Calculated properties

Crystal	Space group	System	observed	Method	Remark	Result
PbMnBr2I2	C2/m	lattice fixed to that of PbCdBr2I2	-	HSE06+D3(BJ)	-	computed VBM–CBM gap 3.2 eV
LaRuRhAs2	I-4m2	-	-	vdW-DF2	-	V/N 21 Å³ per atom
CaMg2Bi2	P-3m1	at 0.5 gigapascals	-	r2SCAN-L	-	computed VBM–CBM gap 1.0 eV
ordered HgS0.5Te0.5	I-42d	-	-	Stillinger-Weber (force field)	-	minimum optical phonon frequency ω_min at the Γ point (imaginary modes negative) 53.60 1/cm
Au3TaSe4	P-43m	-	-	DFT (PBEsol)	-	V/N 27 Å³ per atom
Sc3VN4	Cmmm	-	-	hybrid DFT (HSE06)	doubtful: the run may have ended in a false, metastable or unconverged electronic or spin state	average DOS within approximately ±0.2 eV of the Fermi level 0.059 states/eV per atom; electron spin polarization in an energy window around E_F 84.63 %
La2Au3Si	Pmm2	-	-	DFT (r2SCAN)	-	density 10.35 g/cm³; average nearest-neighbor distance ⟨d_NN⟩ 2.789 Å; cell length a 4.020 Å; b-axis lattice constant 4.432 Å; lattice constant c 8.073 Å; mean distance d_avg of the 12 nearest atoms from the La site 3.308 Å
WMoC	P-3m1	-	-	PET-MAD-S 1.6 (machine-learned potential)	-	C44 108.0 GPa; ν_VRH 0.315; isotropic aggregate V_P 5.861 km s⁻¹; transverse acoustic velocity v_T in polycrystalline form 3.045 km s⁻¹; θ_D from elastic constants 437.4 K
Rh5Ir	P4/mmm	-	-	DFT (PBEsol)	-	electron-phonon resistivity at 300 K 5 μΩ-cm
Zn5SSe4	R3m	-	-	DFT (LDA)	-	ΔE_f -0.6 eV/atom
Pb2ZnSnSe4	P2/m	-	-	DFT (PBEsol)	-	ΔE_f -0.4 eV/atom
CdGa2O4	P-42m	-	-	DFT (LDA)	-	minimum optical phonon frequency ω_min at the Γ point (imaginary modes negative) 84.42 1/cm
Sr2PbS3	P-3m1	-	-	PET-MAD-S 1.6 (machine-learned potential)	-	V/N 27 Å³ per atom
ZnCdSSe	Cm	at 0.5 GPa	Cd0.5Zn0.5S0.5Se0.5 (wurtzite, P63mc): band gap = 2.45 eV (film, 300 K, optical transmission)	evGW@r2SCAN	-	computed VBM–CBM gap 2.6 eV
Cs5AgCl4	I4/mmm	-0.8% uniaxial strain along [001]	-	hybrid DFT (HSE06)	-	computed smallest valence-to-conduction band gap at the same k-point 1.895 eV; strain energy E_s 0.213 meV per atom; uniaxial stress (tension positive) -0.189 GPa
SrCa2As2	P-3m1	-	-	PBEsol+D3(BJ)	-	directionally averaged hole effective mass (harmonic mean) 0.489 mₑ
Ag4S5O	C2	-	-	hybrid DFT (HSE06)	doubtful: it includes the strain energy of another functional's geometry	ΔE_f 0.4 eV/atom
Rb2LiBi	Cmcm	+2% (001) biaxial strain, out-of-plane dimension fixed	-	hybrid DFT (HSE06)	-	minimum optical phonon frequency ω_min at the Γ point (imaginary modes negative) 37.88 1/cm
LuTe	P4/nmm	-	-	hybrid DFT (HSE06)	-	computed VBM–CBM gap 0.0 eV
NbSe2	R-3m	-	-	rVV10	-	minimum optical phonon frequency ω_min at the Γ point (imaginary modes negative) 137.1 1/cm
SrSnSe2	R-3m	-	-	PET-OMat-S (machine-learned potential)	-	V/N 30 Å³ per atom
CaTiPd2	P4/mmm	-	-	DFT (r2SCAN)	-	average DOS within approximately ±0.2 eV of the Fermi level 0.701 states/eV per atom; isotropically averaged Drude plasma energy 4.201 eV; Drude ħω_p (ab-plane component) 4.679 eV; ħω_p,c 3.027 eV; bulk resistivity × MFP, directional mean 12.60 10⁻¹⁶ Ω m²; (ρλ)_ab 10.85 10⁻¹⁶ Ω m²
In3Al3NP5	P3m1	-	-	N12	-	V/N 21 Å³ per atom
Ga2Al3As4N	R3m	-	-	PET-OMat-S (machine-learned potential)	-	V/N 21 Å³ per atom
VW2NbSi4	Pmm2	-	-	DFT (PBEsol)	doubtful: it relaxed to a cell whose proportions differ from the given one's by over 8%	ΔE_f -0.2 eV/atom
Ag4S3O3	P1	+2% (100) biaxial strain, out-of-plane dimension fixed	-	hybrid DFT (HSE06)	-	computed VBM–CBM gap 0.8 eV
BaSrSn2S4	P2/m	-	-	DD-r2SCANH	-	computed VBM–CBM gap 2.0 eV
Ti2SiGe3	C2	-	-	SCAN	-	average DOS within approximately ±0.2 eV of the Fermi level 0.343 states/eV per atom
RbTlO	R3m	-	-	MS0	-	V/N 25 Å³ per atom
KNa4Br5	R-3m	-	-	PET-MAD-S 1.6 (machine-learned potential)	-	VRH shear modulus G 12.39 GPa; Young's modulus E in the Hill approximation 31.07 GPa; C11 36.48 GPa; C12 11.61 GPa; C13 14.83 GPa; C33 34.00 GPa
ordered ZnSe0.2S0.6Te0.2	Cm	-	-	DFT (r2SCAN)	-	conduction-band effective mass 0.16 mₑ
CaLi2SiSTe3	Cm	-	-	DFT (PBEsol)	doubtful	static dielectric constant ε_0 14